| Crystal | Symmetry | Case | observed | Theory | Calculated smallest direct gap [eV] |
|---|---|---|---|---|---|
| IrAuS<sub>2</sub> | R-3m, #166 | +2% uniaxial strain along [0001] | - | RS-DDH | 1.980 |
| Al<sub>3</sub>GaN<sub>4</sub> | P-4m2, #115 | - | Al0.75Ga0.25N (alloy, wurtzite, P63mc): band gap = 5.25 eV (film, 300 K, deep-UV photoluminescence) | HSE | 4.604 |